Simulation summary

GaSe2 (P1), +1.6% uniaxial strain along [100] by HSE → volume 27.0 Å³ per atom
intermetallic MnSn$_{2}$ (I4/mmm, No. 139) by MS-B86bl (remark: not the ground state) → volume 22.1 Å³ per atom [lab value: MnSn2 (I4/mcm): volume = 20.13 Å³/atom (diffraction)]
Cs$_{2}$BaCd$_{2}$S$_{4}$ (cesium barium cadmium sulfide) (C2/m, No. 12) by r²SCAN → volume 32.5 Å³ per atom
MnWN$_{2}$ (manganese tungsten nitride) (P6$_{3}$/mmc, No. 194) by LDA → volume 8.9 Å³ per atom
intermetallic PdAu$_{2}$ (C2/m, No. 12), under uniaxial strain of -2.4% in the [010] direction by MACE-MPA-0 (machine-learned potential) → volume 17.1 Å³ per atom
V3Co7 (C2/m), -0.5% biaxial strain in the (100) plane by PET-OMAD-S (machine-learned potential) → volume 10.5 Å³ per atom
Hg$_{5}$STe$_{4}$ (Imm2, No. 44), +2% isotropic strain within the (010) plane by GAM → volume 38.0 Å³ per atom
Ga$_{2}$Al$_{3}$Sb$_{5}$ (gallium aluminum antimonide) (Cm, No. 8) by r²SCAN → volume 29.3 Å³ per atom
Sc$_{2}$W$_{2}$BC$_{2}$ (P1, No. 1), -0.8% isotropic strain within the (001) plane by GGA-PBEsol → volume 12.8 Å³ per atom
rock-salt BaS (Fm-3m), +2.4% biaxial strain in the (111) plane by mBEEF → volume 34.4 Å³ per atom [lab value: unstrained BaS (Fm-3m): volume = 32.58 Å³/atom (diffraction)]
Hf$_{5}$C$_{4}$N (R$\bar{3}$m, No. 166) by GGA-PBEsol → volume 12.1 Å³ per atom
Nb2CuCS2 (P3m1) by GGA-PBEsol → volume 14.3 Å³ per atom
Ca3AlNSb2 (Immm) by MS1 → volume 23.5 Å³ per atom
Co3IrGe4 (C2/m) by HSE → volume 13.7 Å³ per atom
CsNa$_{2}$As (cesium sodium arsenide) (R3m, No. 160) by r²SCAN → volume 37.1 Å³ per atom
Sc$_{4}$Sb$_{2}$AsP (P$\bar{3}$m1, No. 164) by r2SCAN+SOC → volume 22.5 Å³ per atom
Ti4MoWSe2Te10 (Cm), -2% uniaxial strain along [010] by rVV10 → volume 26.6 Å³ per atom
ZrNbSi$_{2}$P$_{2}$ (P4mm, No. 99) by MS-PBEl → volume 16.1 Å³ per atom
Hg4ZnSe5 (R-3m) by GGA-PBEsol → volume 22.0 Å³ per atom
intermetallic Nb$_{7}$Ru (Im$\bar{3}$m, No. 229) by GFN1-xTB (tight binding) → volume 18.1 Å³ per atom
Y2Pd12BiAs (I4/mmm) by r²SCAN → volume 16.8 Å³ per atom
SrAgAuSiTe3Se (P1) by PET-OMat-S (machine-learned potential) → volume 31.4 Å³ per atom
Cr3PtAu4 (P2/m), -1.2% uniaxial strain along [100] by PET-OMat-S (machine-learned potential) → volume 16.6 Å³ per atom
BaBiO$_{3}$ (barium bismuth oxide) (Pm$\bar{3}$m, No. 221), P = 4.5 GPa by GGA-PBEsol → volume 16.0 Å³ per atom [lab value: BaBiO3 (C2/m) at ambient pressure: volume = 16.35 Å³/atom (diffraction)]
Mg$_{4}$SnO$_{5}$ (magnesium tin oxide) (I4, No. 79) by SOGGA → volume 11.4 Å³ per atom
intermetallic TiNb$_{2}$Cd (P4$_{2}$/mmc, No. 131) by PET-OMat-S (machine-learned potential) → volume 18.5 Å³ per atom
intermetallic AuPbBi (F$\bar{4}$3m, No. 216) by GGA-PBEsol → volume 27.8 Å³ per atom
Pd$_{2}$AgSb (palladium silver antimonide) (P4/mmm, No. 123) by r²SCAN → volume 17.3 Å³ per atom
intermetallic BaSn$_{6}$ (Cmcm, No. 63) by GGA-PBEsol → volume 33.2 Å³ per atom
In$_{3}$Ag$_{2}$Co$_{2}$Sb$_{3}$ (indium silver cobalt antimonide) (P3m1, No. 156), under uniaxial strain of -2.4% in the [1$\bar{1}$00] direction by GGA-PBEsol → volume 20.6 Å³ per atom
Hg$_{2}$PbSiP$_{4}$ (I$\bar{4}$, No. 82) by PET-OMAD-S+D3(BJ) (machine-learned potential) → volume 22.8 Å³ per atom
TaNbN$_{2}$ (tantalum niobium nitride) (P$\bar{3}$m1, No. 164) by PET-OMat-S (machine-learned potential) → volume 11.0 Å³ per atom